DFT results

* thortveitite-type In2Si2O7: DFT (r2SCAN) length of lattice vector a 6.657 angstrom, b 8.645 angstrom, lattice parameter c 4.716 angstrom; vs experiment: a = 6.626, b = 8.604, c = 4.707 Å (single crystal, 300 K, single-crystal X-ray diffraction, on the paper's own axes)
* Hf2Fe3Pt (P6_3/mmc), Au at the Fe position (Au_Fe), 1 of 18 replaced: DFT (PBEsol) (remark: doubtful) length of lattice vector a 4.899 angstrom, lattice parameter c 8.360 angstrom, mean dopant-site bond length (CN = 12) 2.772 angstrom, volumetric strain based on volume per atom 1.581 %